DFT results

Within DFT-PBEsol, YRh3C (Pm-3m) is found to have an atomic volume of 14.0 Å3/atom.
Within PET-OMAD-S (machine-learned potential), ordered In0.4Sc0.6N (R-3m) is found to have a B0 of 191 GPa.
LaSe (Fm-3m) (at the lattice parameters of LaTe) was studied in MS2, where its electronic DOS in a window of about ±0.2 eV centered on the Fermi energy equals 0.732 states/eV per atom and its mean carrier speed at the Fermi energy equals 5.897 10⁵ m/s.
As measured, unstrained BN (cubic, F-43m) has a refractive index of 2.11 (at 500 nm, 298 K). As measured, unstrained BN (phase not stated) has an electronic permittivity of 4.5. Within PW91, w-BN (P63mc) (+1.5% biaxial strain in the (10-10) plane, other dimensions held) is found to have an average high-frequency dielectric constant of 4.624 and a direction-averaged n(0) of 2.150.
Within DFT-r2SCAN, L12 PtNi3 (Pm-3m) is found to have a wavenumber of the lowest-lying optical phonon at the Brillouin zone centre (negative if imaginary) of 152.9 cm⁻¹.
Within r2SCAN+rVV10, Rb4Pd3Ni3S8 (C2) (+2% biaxial strain parallel to (001)) (remark: doubtful) is found to have an orientationally averaged effective hole mass (harmonic average) of 2.542 m₀.
Measurements on unstrained PbSe0.5Te0.5 (alloy, Fm-3m) find a band gap of 0.3 eV (300 K, optical gap). ordered PbSe0.5Te0.5 (P4/mmm) ([110] axis strained uniaxially by -0.75%) was studied in DFT-PBE, where its calculated minimum direct band gap equals 0.210 eV.
Within DFT-PBEsol, an isolated sheet of PbFI (in-plane εxx = εyy = +1.5%) is found to have an electron affinity χ of 4.32 eV.
Ga2Al3BP6 (P3m1) was studied in rSCAN, where its calculated minimum direct band gap equals 0.844 eV.
Within r2SCAN+rVV10, a sheet of ZrS2 (+4% uniaxial strain along a shortest lattice vector, other dimensions held) is found to have an electron affinity χ of 5.16 eV.
When MnTe (P63/mmc) is measured, the ordered moment is 4.62 μB (for Mn, at 2 K, by neutron diffraction, on a single crystal). MnTe (P63/mmc) was studied in MS2 (remark: not the ground state), where its electronic DOS in a window of about ±0.2 eV centered on the Fermi energy equals 0.542 states/eV per atom, its spin polarization ratio near the Fermi energy equals -5.29 % and its maximum site-projected spin moment equals 3.846 Bohr magnetons.
Within DFT-PBEsol, ordered Sn0.125Si0.875 (R3) is found to have an atomic volume of 19.3 Å3/atom.